Mg3Cd3STe5 [P3m1], gallium dopant on a cadmium site (GaCd) (next to 3 S and 1 Te), substituted fraction x = 1/12 / DFT (r2SCAN) (remark: doubtful: the moment doesn't fit the electron count, so bands are partly filled on this k-mesh) / net spin magnetization integrated over the cell: 0.556 μB / highest spin moment of any atom: 0.138 μB
Ta2WTiC4, (100) film, about 9 Å thick, with Hf for the outermost Ti / hybrid DFT (HSE06) / computed band gap: 0.00 eV
ZrWSi [Pnma] / r²SCAN+rVV10 / N(E) within ~0.4 eV of EF: 0.387 states/eV per atom
AgInGeO4(100) surface [I-4], 10.8 Å thick / DFT (r2SCAN) / ionisation energy: 7.34 eV
CsLiCdO2 [C2/m] / DFT (PBEsol) (remark: doubtful) / hole eff. mass (directional harmonic avg.): 2.077 m_e
LaRhIn2(001) surface [Cmcm], 7.9 Å thick / r²SCAN+SOC / N(E) within ~0.2 eV of EF: 0.640 states/eV per atom
V4Mo4Cr [I4/mmm], (110) surface, 6.4 Å film / hybrid DFT (HSE06) (remark: doubtful: it includes the strain energy of another functional's geometry) / γ_surf: 3.06 J/m²
Ru4FeAl5(110) surface [P4/mmm], 4.2 Å thick / DFT (r2SCAN) / N(E) within ~0.2 eV of EF: 0.906 states/eV per atom / electron spin polarization in an energy window around EF: -32.82 % / highest spin moment of any atom: 2.983 μB
Pt3Ag2(10-10) surface [P-3m1], 9.5 Å thick / hybrid DFT (HSE06) / computed band gap: 0.00 eV
CaBe2Ge2-type YIr2Si2, neutral yttrium on the iridium site (YIr) (5-fold site), 30-atom cell, chemical potentials of the pure elements / vdW-DF-cx (remark: doubtful: it includes the strain energy of another functional's geometry) / energy of formation: 3.77 eV
La3PSe2(010) surface [C2/m], 6.4 Å thick / r²SCAN+SOC (remark: doubtful) / WF: 2.53 eV
Li2TlMnBr6 [P-1] / hybrid DFT (HSE06) / computed widest gap in the density of states around EF: 2.229 eV / computed HOMO-LUMO gap: 0.683 eV / highest spin moment of any atom: 4.079 μB
CuSbTe [P213], Br substituting for Te, 1 in 8 / r²SCAN+SOC (remark: doubtful: it includes the strain energy of another functional's geometry) / energy of substitution: -0.14 eV
ZrPtPdIn [F-43m], neutral Pt-on-In antisite, 32-atom cell, from the pure elements / r²SCAN+SOC (remark: doubtful: it includes the strain energy of another functional's geometry) / energy of formation: 0.21 eV
Pb7Se6Te [R-3m], neutral lead vacancy (VPb) (site 1 of 4), 42-atom cell, chemical potentials of the pure elements / DFT (PBEsol) / energy of formation: 2.08 eV
HfSeTe [P-3m1], free-standing 2D crystal, 1L / r²SCAN+D3(BJ) / ionisation energy: 4.96 eV
Zr2TiNbN4 [P4mm] / MACE-MPA-0 (machine-learned potential) / average volume per atom: 11.4 Å³ per atom
LiMgPtSb [F-43m], neutral platinum on the antimony site (PtSb), 32 atoms/cell / DFT (PBEsol) / N(E) within ~0.4 eV of EF: 0.209 states/eV per atom
ordered Sr0.5Ca0.5Te2 [P4/nbm], lutetium dopant on a strontium site (LuSr), 12.5% Lu doping / DFT (r2SCAN) / lattice parameter a: 6.963 Å / c lattice constant: 8.182 Å / mean distance between the dopant and its 8 nearest neighbours: 3.197 Å / lattice volume change on a per-atom basis: -1.131 %
NiCo2Ge2(11-20) surface [P-6m2], 3.9 Å thick / DFT (r2SCAN) (remark: not the ground state) / γ_surf: 1.30 J/m²
Li4H16AsP3C4O12 [P1] / HSE06+D3 / average volume per atom: 9.8 Å³ per atom
Zr4CN2O [Cmmm] / DFT-LDA / N(E) within ~0.4 eV of EF: 0.287 states/eV per atom
CdZnSe2 [Pmn21] / TASK / computed widest gap in the density of states around EF: 2.291 eV / computed HOMO-LUMO gap: 2.291 eV; vs observed: CdZnSe2 (alloy, F-43m): band gap = 2.1 eV (experimental value quoted from Adachi's 2009 compilation)
At2Br, iodine dopant on a bromine site (IBr) in a sheet, substituted fraction x = 1/12 / hybrid DFT (HSE06) (remark: doubtful: it relaxed to a cell whose proportions differ from the given one's by over 8%) / ionisation energy: 6.72 eV